Computed values

Within PBEsol, orthorhombic Hg₂MgSTe₂ [Imm2] (+1% uniaxial deformation along [100]) (remark: without LO-TO splitting) is found to have a highest Γ-point phonon frequency of 319 cm^-1.
Within PET-OMat-S (machine-learned potential), tetragonal Mg₂PdZn [P4/mmm] (-1% uniaxial deformation along [110]) (remark: without LO-TO splitting) is found to have a highest Γ-point phonon frequency of 272 cm^-1.
Within LDA, anatase-type zirconium oxide (remark: without LO-TO splitting) is found to have a highest Γ-point phonon frequency of 634 cm^-1. Measurements on ZrO2 (monoclinic, P21/c) find a highest zone-centre phonon of 757 cm⁻¹ (highest Raman-active mode, Raman spectroscopy).
Within RPBE, BeTe [F-43m] (remark: without LO-TO splitting) is found to have a highest Γ-point phonon frequency of 444 cm^-1. Experimentally, BeTe (F-43m) has a highest zone-centre phonon of 461 cm⁻¹ (film, Raman scattering).
wurtzite aluminium phosphide (external pressure of 8 GPa) was studied in PBEsol (remark: without LO-TO splitting), where its highest Γ-point phonon frequency equals 475 cm^-1.
Within r2SCAN, trigonal InGa₂Al₃P₆ [P31m] (remark: without LO-TO splitting) is found to have a highest Γ-point phonon frequency of 426 cm^-1.
Within SevenNet-0 (machine-learned potential), a 2D form of PdBr₂ (palladium dibromide) (remark: without LO-TO splitting) is found to have a highest Γ-point phonon frequency of 127 cm^-1.
Within PET-OMAD-S (machine-learned potential), hexagonal GaSn₂N [P6₃/mmc] (remark: without LO-TO splitting) is found to have a highest Γ-point phonon frequency of 186 cm^-1.
Within PET-OMAD-S+D3(BJ) (machine-learned potential), rhombohedral In₂SeS [R3m] (remark: without LO-TO splitting) is found to have a highest Γ-point phonon frequency of 275 cm^-1.
Within PBE, MgAgP [Pnma] (-1.5% biaxial strain in the (001) plane) (remark: without LO-TO splitting) is found to have a highest Γ-point phonon frequency of 301 cm^-1.
Within PBEsol, rock-salt strontium telluride [Fm3̄m] (remark: without LO-TO splitting) is found to have a highest Γ-point phonon frequency of 119 cm^-1.
SrTi2HfO6 [P4/mmm] was studied in SevenNet-l3i5 (machine-learned potential) (remark: without LO-TO splitting), where its highest Γ-point phonon frequency equals 881 cm^-1.
A 2D form of RuNiCl₆ (-0.5% equibiaxial in-plane strain) was studied in MACE-MPA-0 (machine-learned potential) (remark: without LO-TO splitting), where its highest Γ-point phonon frequency equals 307 cm^-1.
Within PBE+D3(BJ), orthorhombic SrPbAsBr [Pmm2] (remark: without LO-TO splitting) is found to have a highest Γ-point phonon frequency of 180 cm^-1.
tetragonal Fe₃CoNi₂ [P4/mmm] was studied in MEAM (force field) (remark: without LO-TO splitting), where its highest Γ-point phonon frequency equals 270 cm^-1.
Within PET-OMat-S (machine-learned potential), Nb6CN5 [P2/m] (remark: without LO-TO splitting) is found to have a highest Γ-point phonon frequency of 696 cm^-1.
NbP [I41md] (-3% uniaxial strain along [110]) was studied in r2SCAN (remark: without LO-TO splitting), where its highest Γ-point phonon frequency equals 393 cm^-1. Measurements on unstrained NbP (non-centrosymmetric body-centred tetragonal (NbAs type), I41md) find a highest zone-centre phonon of 389.2 cm⁻¹ (single crystal, 300 K, polarized micro-Raman).
MoNiSi [F-43m] (on the lattice of TaNiSi) was studied in PBE (remark: without LO-TO splitting), where its highest Γ-point phonon frequency equals 265 cm^-1.
Within PBE, wurtzite InAs [P63mc] (remark: without LO-TO splitting) is found to have a highest Γ-point phonon frequency of 203 cm^-1. Measurements on InAs (P63mc) find a highest zone-centre phonon of 217.2 cm⁻¹ (nanostructure, 78 K, Raman scattering).
Within MACE-MPA-0 (machine-learned potential), Sn2GeSi [Pmm2] (remark: without LO-TO splitting) is found to have a highest Γ-point phonon frequency of 291 cm^-1.
orthorhombic Sr₂TeCl₂ [Ibam] was studied in PET-MAD-S 1.6+D3(BJ) (machine-learned potential) (remark: without LO-TO splitting), where its highest Γ-point phonon frequency equals 225 cm^-1.
trigonal MoSeTe [P3̄m1] (biaxial ε_∥ = +3%, (0001) plane) was studied in LDA (remark: without LO-TO splitting), where its highest Γ-point phonon frequency equals 314 cm^-1.
Within PET-OMat-S (machine-learned potential), tetragonal Co₂PtNi₉ [P4/mmm] (remark: without LO-TO splitting) is found to have a highest Γ-point phonon frequency of 272 cm^-1.
trigonal CrCdSTe [P3m1] was studied in SevenNet-l3i5 (machine-learned potential) (remark: doubtful: it relaxed to a cell whose proportions differ from the given one's by over 8%; without LO-TO splitting), where its highest Γ-point phonon frequency equals 164 cm^-1.
Within PET-OMat-S (machine-learned potential), a sheet of Pt2SeTe (remark: without LO-TO splitting) is found to have a highest Γ-point phonon frequency of 186 cm^-1.
orthorhombic Ta₂TiMoO₈ [Imm2] was studied in PET-OMat-S (machine-learned potential) (remark: without LO-TO splitting), where its highest Γ-point phonon frequency equals 757 cm^-1.
tetragonal TiMnN [I4̄m2] was studied in MACE-MPA-0 (machine-learned potential) (remark: without LO-TO splitting), where its highest Γ-point phonon frequency equals 538 cm^-1.
PtRhCo2 [P2/m] was studied in MACE-MPA-0 (machine-learned potential) (remark: without LO-TO splitting), where its highest Γ-point phonon frequency equals 231 cm^-1.
KLaHf2Se6 [P4/mmm] was studied in SevenNet-l3i5 (machine-learned potential) (remark: without LO-TO splitting), where its highest Γ-point phonon frequency equals 267 cm^-1.
rhombohedral InGaCdO₄ [R3m] was studied in PBE (remark: without LO-TO splitting), where its highest Γ-point phonon frequency equals 580 cm^-1.
Within PBE+D4, C [Fd-3m] (-0.5% biaxial strain in the (001) plane) (remark: without LO-TO splitting) is found to have a highest Γ-point phonon frequency of 1318 cm^-1. In the lab, unstrained C (diamond, Fd-3m) shows a highest zone-centre phonon of 1332 cm⁻¹ (single crystal, Raman).
Within r2SCAN, a 2D form of GaSe (gallium(II) selenide) (+1.5% equibiaxial in-plane strain) (remark: without LO-TO splitting) is found to have a highest Γ-point phonon frequency of 303 cm^-1.